Computed values

crystal; space group; system; theory; result; measured
hexagonal As3 In1 Ti4; P6₃/mmc; biaxial ε_∥ = +3%, (112̄0) plane; DFT (r2SCAN); "lattice constant a 3.655 Å; lattice constant c 27.02 Å; density 5.808 g/cm³; mean distance to the nearest neighbour 2.599 Å; shortest distance from In to its first shell of neighbours 3.027 Å; longest distance from In to its first shell of neighbours 3.064 Å"; -
trigonal Mo1 Se4 Te2 W2; P3m1; -; HSE06+D3; "lattice constant a 3.334 Å; lattice constant c 20.88 Å; density 8.550 g/cm³; mean distance to the nearest neighbour 2.576 Å; shortest distance from Mo to its first shell of neighbours 2.672 Å; longest distance from Mo to its first shell of neighbours 2.672 Å"; -
2H delafossite CuCrO₂; -; biaxial ε_∥ = -0.75%, (0001) plane; DFT (PBEsol); "lattice constant a 2.942 Å; lattice constant c 11.36 Å; density 5.754 g/cm³; mean distance to the nearest neighbour 1.871 Å; shortest distance from Cr to its first shell of neighbours 1.973 Å; longest distance from Cr to its first shell of neighbours 1.973 Å"; unstrained CuCrO2 (P63/mmc): a = 2.974, c = 11.4 Å (diffraction)
MnTiVO4; Cm; -; DFT (PBEsol); "lattice constant a 10.36 Å; lattice constant b 2.926 Å; lattice constant c 5.316 Å; density 5.066 g/cm³; mean distance to the nearest neighbour 1.982 Å; β of the conventional cell 117.6 °"; -
tetragonal Al1 Cd4 Hf5; P4/mmm; biaxial ε_∥ = +0.5%, (001) plane; DFT (r2SCAN); "lattice constant a 3.046 Å; lattice constant c 21.94 Å; density 11.17 g/cm³; mean distance to the nearest neighbour 3.010 Å; shortest distance from Al to its first shell of neighbours 2.924 Å; longest distance from Al to its first shell of neighbours 3.046 Å"; -
cubic Se1 Sn4 Te3; Pm3̄m; -; DFT (PBEsol); "lattice constant a 6.189 Å; density 6.561 g/cm³; mean distance to the nearest neighbour 3.094 Å"; -
rhombohedral Ag3 As1 K3 Sb1; R3m; pressure: 6 GPa; hybrid DFT (HSE06); "lattice constant a 5.787 Å; lattice constant c 21.00 Å; density 5.214 g/cm³; mean distance to the nearest neighbour 2.844 Å; shortest distance from K to its first shell of neighbours 3.113 Å; longest distance from K to its first shell of neighbours 3.997 Å"; -
orthorhombic Co1 Cr1 Cs1 O4; Pmmn; -; PBE+U; "lattice constant a 5.816 Å; lattice constant b 14.03 Å; lattice constant c 5.009 Å"; -
Mo2NbW8; C2/m; at 6 GPa; DFT (r2SCAN); "lattice constant a 16.11 Å; lattice constant b 3.156 Å; lattice constant c 7.068 Å; density 16.81 g/cm³; mean distance to the nearest neighbour 2.716 Å; mean distance from the Mo site to its 14 nearest neighbours 2.909 Å"; -
trigonal C4 Si1 Ta2 W1; P3m1; biaxial ε_∥ = +0.75%, (0001) plane; DFT (r2SCAN); "lattice constant a 3.278 Å; lattice constant c 11.17 Å; density 9.936 g/cm³; mean distance to the nearest neighbour 1.983 Å; shortest distance from Si to its first shell of neighbours 1.908 Å; longest distance from Si to its first shell of neighbours 1.974 Å"; -
tetragonal Ag1 Ga2 Sc2; P4/mbm; -; DFT (r2SCAN); "lattice constant a 6.766 Å; lattice constant c 4.118 Å; density 5.940 g/cm³; mean distance to the nearest neighbour 2.669 Å"; -
monoclinic Au1 Co1 Na2 O4; Pm; biaxial ε_∥ = -2%, (100) plane; DFT (PBEsol); "lattice constant a 3.515 Å; lattice constant b 5.688 Å; lattice constant c 5.668 Å; density 5.638 g/cm³; mean distance to the nearest neighbour 1.966 Å; shortest distance from Na to its first shell of neighbours 2.277 Å"; -
hexagonal C1 Ga1 Mo2; P6̄m2; -; DFT (r2SCAN); "lattice constant a 2.915 Å; lattice constant c 7.100 Å; density 8.698 g/cm³; mean distance to the nearest neighbour 2.316 Å; shortest distance from Mo to its first shell of neighbours 2.171 Å; longest distance from Mo to its first shell of neighbours 2.171 Å"; C1 Ga1 Mo2 (P63/mmc): density 8.79 g/cm³ (theoretical density from lattice parameters)
trigonal C1 Mo3 N3 Nb1; P3m1; biaxial ε_∥ = +0.8%, (0001) plane; DFT (r2SCAN); "lattice constant a 2.918 Å; lattice constant c 11.40 Å; density 8.591 g/cm³; mean distance to the nearest neighbour 2.172 Å; shortest distance from Nb to its first shell of neighbours 2.243 Å; longest distance from Nb to its first shell of neighbours 2.250 Å"; -
orthorhombic C1 S2; Cmce; pressure: 2 GPa; HSE06+D3; "lattice constant a 5.956 Å; lattice constant b 5.166 Å; lattice constant c 8.926 Å; density 1.841 g/cm³; mean distance to the nearest neighbour 1.540 Å; shortest distance from C to its first shell of neighbours 1.540 Å"; "C1 S2 (Cmce): a = 6.344, b = 5.524, c = 8.997 Å (single crystal, 143 K, single-crystal X-ray diffraction, on the paper's own axes); C1 S2 (Cmce) at ambient pressure: density 1.554 g/cm³"
Cs3K2AgSb2; R-3m; -3.6% biaxial strain in the (10-10) plane; hybrid DFT (HSE06); "lattice constant a 6.352 Å; lattice constant c 28.67 Å; density 4.249 g/cm³; mean distance to the nearest neighbour 3.271 Å; shortest distance from Cs to its first shell of neighbours 3.654 Å; longest distance from Cs to its first shell of neighbours 4.508 Å"; -
rhombohedral C1 Ge1 Si12; R3m; biaxial ε_∥ = +1%, (0001) plane; DFT (r2SCAN); "lattice constant a 3.802 Å; lattice constant c 64.48 Å; density 2.603 g/cm³; mean distance to the nearest neighbour 2.273 Å; shortest distance from Si to its first shell of neighbours 1.910 Å; longest distance from Si to its first shell of neighbours 2.397 Å"; -
trigonal Al1 B1 N2; P3m1; -; DFT (r2SCAN); "lattice constant a 2.857 Å; lattice constant c 4.648 Å; density 3.325 g/cm³; mean distance to the nearest neighbour 1.642 Å"; -
orthorhombic Ag5 Pd4; Immm; biaxial ε_∥ = +1.5%, (100) plane; DFT (r2SCAN); "lattice constant a 2.817 Å; lattice constant b 8.664 Å; lattice constant c 12.08 Å; density 10.87 g/cm³; mean distance to the nearest neighbour 2.814 Å; shortest distance from Ag to its first shell of neighbours 2.816 Å"; -
rhombohedral Al5 Bi3 Ga2 P4; R3m; -; DFT (r2SCAN); "lattice constant a 4.122 Å; lattice constant c 71.34 Å; density 4.865 g/cm³; mean distance to the nearest neighbour 2.461 Å"; -
trigonal Hf1 S3 Te1 V1; P3m1; biaxial ε_∥ = +1.5%, (0001) plane; r2SCAN+rVV10; "lattice constant a 3.623 Å; lattice constant c 12.18 Å; density 5.436 g/cm³; mean distance to the nearest neighbour 2.521 Å; shortest distance from Te to its first shell of neighbours 2.796 Å; longest distance from Te to its first shell of neighbours 2.796 Å"; -
trigonal Mn6 O1; P3̄1m; -; DFT (r2SCAN); "lattice constant a 4.533 Å; lattice constant c 3.913 Å; density 8.243 g/cm³; mean distance to the nearest neighbour 1.946 Å; shortest distance from O to its first shell of neighbours 1.946 Å; longest distance from O to its first shell of neighbours 1.946 Å"; -
rhombohedral Cl3 Pb1 Rb1; R3̄c; -; hybrid DFT (HSE06); "lattice constant a 7.977 Å; lattice constant c 18.99 Å; density 3.798 g/cm³; mean distance to the nearest neighbour 2.962 Å; shortest distance from Pb to another atom 2.879 Å"; -
trigonal Sb4 Si1 Te7; P3̄m1; biaxial ε_∥ = -2.4%, (0001) plane; r2SCAN+rVV10; "lattice constant a 4.149 Å; lattice constant c 24.70 Å; density 6.350 g/cm³; mean distance to the nearest neighbour 2.966 Å; shortest distance from Te to its first shell of neighbours 2.889 Å; longest distance from Te to its first shell of neighbours 3.169 Å"; -
BaSrCo4P8; P4/mmm; at 6 GPa; DFT (r2SCAN); "lattice constant a 6.477 Å; lattice constant c 5.342 Å; density 5.249 g/cm³; mean distance to the nearest neighbour 2.271 Å; shortest distance from P to its first shell of neighbours 2.130 Å; longest distance from P to its first shell of neighbours 2.230 Å"; -
trigonal Al1 Ga7 Se7 Te1; P3m1; -; HSE06+D3; "lattice constant a 3.798 Å; lattice constant c 33.11 Å; density 4.799 g/cm³; mean distance to the nearest neighbour 2.467 Å; shortest distance from Te to its first shell of neighbours 2.592 Å; longest distance from Te to its first shell of neighbours 2.592 Å"; -
hexagonal Ag2 Ge3; P6₃/mmc; -; DFT (PBEsol); "lattice constant a 4.148 Å; lattice constant c 13.09 Å; density 7.383 g/cm³; mean distance to the nearest neighbour 2.677 Å"; -
orthorhombic Ag1 S2 Te1; Pmn2₁; pressure: 2 GPa; DFT (r2SCAN); "lattice constant a 3.553 Å; lattice constant b 7.435 Å; lattice constant c 7.089 Å; density 5.313 g/cm³; mean distance to the nearest neighbour 2.363 Å; shortest distance from Te to its first shell of neighbours 2.316 Å"; -
hexagonal Al3 Ni2; P6₃/mmc; pressure: 6 GPa; DFT (r2SCAN); "lattice constant a 3.858 Å; lattice constant c 10.78 Å; density 4.740 g/cm³; mean distance to the nearest neighbour 2.351 Å; mean distance from the Ni site to its 8 nearest neighbours 2.400 Å"; Al3 Ni2 (hexagonal, P-3m1) at ambient pressure: density 4.76 g/cm³
TiW2Mo4Al; R3m; -2% uniaxial strain along [0001]; DFT (r2SCAN); "lattice constant a 4.492 Å; lattice constant c 42.53 Å; density 11.08 g/cm³; mean distance to the nearest neighbour 2.643 Å; shortest distance from Mo to its first shell of neighbours 2.614 Å; longest distance from Mo to its first shell of neighbours 3.189 Å"; -
cooperite (PtS); -; -; DFT (r2SCAN); "lattice constant a 3.496 Å; lattice constant c 6.111 Å; density 10.10 g/cm³; mean distance to the nearest neighbour 2.322 Å; shortest distance from S to its first shell of neighbours 2.322 Å; longest distance from S to its first shell of neighbours 2.322 Å"; a = 3.469, c = 6.109 Å (tetragonal, B17), density 10.04 g/cm³ (298 K)
monoclinic C₆H₁₂; P2₁/c; pressure: 2 GPa; HSE06+D3; "lattice constant a 5.039 Å; lattice constant b 10.59 Å; lattice constant c 9.744 Å; density 1.174 g/cm³; mean distance to the nearest neighbour 1.090 Å; shortest distance from C to its first shell of neighbours 1.087 Å"; C6H12 (P21/c): a = 5.393 Å (single crystal, 110 K, single-crystal X-ray diffraction, on the paper's own axes)